Task: estimate the DFT (PBE) result for CrFeAs2 (chromium iron arsenide) (space group Pmc2_1) (remark: doubtful).
Answer: volume 14.9 Å³ per atom

Task: estimate the PET-OMat-S (machine-learned potential) result for Ag3Cu3Sn2 intermetallic (space group Amm2) ((010) biaxial strain, ε = -1%).
Answer: volume 17.1 Å³ per atom

Task: estimate the GFN1-xTB (tight binding) result for Sn2Ge5Si (space group I-42m) (+1% biaxial strain in the (001) plane).
Answer: volume 25.9 Å³ per atom

Q: What does SevenNet-l3i5 (machine-learned potential) give for TlPO3 (space group P-42_1c) (uniaxial strain ε = -0.5% along [001])?
A: The volume is 17.4 Å³ per atom.

In experiments on CO2 (Pa-3), the volume is 14.82 Å³/atom (150 K, diffraction).
Task: estimate the PBE+D3 result for CO2 (space group P6222).
Answer: volume 8.2 Å³ per atom

Q: What does DFT (r2SCAN) give for Li8MnO6 (lithium manganese oxide) (space group R-3) (at a pressure of 2.5 GPa)?
A: The volume is 7.8 Å³ per atom.

Q: What does rigid-ion Morse (force field) give for TiSi2O6 (space group C222) ((001) biaxial strain, ε = -1.5%)?
A: The volume is 15.3 Å³ per atom.

Task: estimate the DFT (PBEsol) result for YSc6N7 (yttrium scandium nitride) (space group R-3m) ((0001) biaxial strain, ε = -1.5%).
Answer: volume 11.3 Å³ per atom

Q: What does PET-OMat-S (machine-learned potential) give for Mg4VN4 (magnesium vanadium nitride) (space group P-43m) ((110) biaxial strain, ε = -2.4%)?
A: The volume is 12.0 Å³ per atom.

Q: What does MACE-MPA-0 (machine-learned potential) give for K3Cl2Br (space group P-6m2)?
A: The volume is 34.6 Å³ per atom.

Task: estimate the SevenNet-0 (machine-learned potential) result for Pb3SnTe4 (space group P4/mmm).
Answer: volume 34.8 Å³ per atom

Q: What does DFT (PBEsol) give for SnHgSeTe (space group Pmm2) (uniaxial strain ε = -3% along [001])?
A: The volume is 27.0 Å³ per atom.

Measurements on Na2Se (Fm-3m) find a volume of 26.31 Å³/atom (diffraction).
Task: estimate the PW91 result for antifluorite Na2Se.
Answer: volume 27.0 Å³ per atom

When YAlO3 (P63/mmc) is measured, the volume is 12.34 Å³/atom (diffraction).
Q: What does DFT (PBEsol) give for YAlO3 (space group R-3c)?
A: The volume is 10.0 Å³ per atom.

Task: estimate the SevenNet-l3i5 (machine-learned potential) result for Zr5C2N3 (space group R-3m) ((0001) biaxial strain, ε = +1.2%).
Answer: volume 12.8 Å³ per atom

In the lab, CrN (Fm-3m) shows a volume of 8.92 Å³/atom (diffraction).
Task: estimate the r2SCAN+rVV10 result for cubic CrN (remark: not the ground state).
Answer: volume 9.1 Å³ per atom

Q: What does rev-vdW-DF2 give for MoVTe4 (molybdenum vanadium telluride) (space group P-6m2) ((0001) biaxial strain, ε = -0.75%)?
A: The volume is 25.0 Å³ per atom.

Q: What does DFT (PBEsol) give for CuGaOSe (space group R3m) (at 3 GPa)?
A: The volume is 15.6 Å³ per atom.

When unstrained Te (P3121) is measured, the volume is 33.99 Å³/atom (diffraction).
Q: What does MACE-MPA-0+D3(BJ) (machine-learned potential) give for trigonal Te (space group P3121) (-1.5% uniaxial strain along [11-20]) (remark: doubtful: it relaxed to a cell whose proportions differ from the given one's by over 8%)?
A: The volume is 30.8 Å³ per atom.

Q: What does DFT (PBEsol) give for HfTiGe2 (hafnium titanium germanide) (space group Pmma)?
A: The volume is 17.0 Å³ per atom.

When unstrained NaSbO3 (R-3) is measured, the volume is 12.92 Å³/atom (diffraction).
Q: What does PET-OMAD-S (machine-learned potential) give for ilmenite NaSbO3 ((0001) biaxial strain, ε = +1.2%)?
A: The volume is 13.5 Å³ per atom.

Measurements on Li3PO4 (Pnma) find a volume of 9.89 Å³/atom (diffraction).
Q: What does DFT (r2SCAN) give for Li3PO4 (space group Pnma)?
A: The volume is 9.7 Å³ per atom.

Q: What does DFT (PBEsol) give for Ca2SnZrO6 (calcium tin zirconium oxide) (space group Fm-3m) (at a pressure of 10 GPa)?
A: The volume is 12.7 Å³ per atom.

Task: estimate the DFT (PBE) result for PtAgCuAl intermetallic (space group Pmmm) ((001) biaxial strain, ε = -1%).
Answer: volume 14.7 Å³ per atom

Q: What does PET-MAD-S 1.6 (machine-learned potential) give for YSc2AlN4 (yttrium scandium aluminum nitride) (space group C2) ((100) biaxial strain, ε = +0.75%)?
A: The volume is 11.6 Å³ per atom.

Q: What does PET-OMAD-S (machine-learned potential) give for TlGaSeTe (space group Fmmm) (uniaxial strain ε = +0.8% along [100])?
A: The volume is 27.7 Å³ per atom.

Task: estimate the DFT (PBE) result for olivine-type Mg2SnS4 (uniaxial strain ε = -1.2% along [010]).
Answer: volume 22.1 Å³ per atom

Task: estimate the Stillinger-Weber (force field) result for CdHgS2 (cadmium mercury sulfide) (space group Pmn2_1).
Answer: volume 25.0 Å³ per atom

Task: estimate the optB86b-vdW result for WCoCuAl (space group Pmm2).
Answer: volume 12.7 Å³ per atom

Task: estimate the SevenNet-0 (machine-learned potential) result for Li2HfWO6 (space group R3) (-1.5% uniaxial strain along [0001]).
Answer: volume 11.0 Å³ per atom

Q: What does MACE-MPA-0 (machine-learned potential) give for TaNb3As2Bi2 (space group Pmm2)?
A: The volume is 20.3 Å³ per atom.

Task: estimate the MACE-MPA-0 (machine-learned potential) result for SrAl2PbO6 (strontium aluminum lead oxide) (space group Imm2).
Answer: volume 11.1 Å³ per atom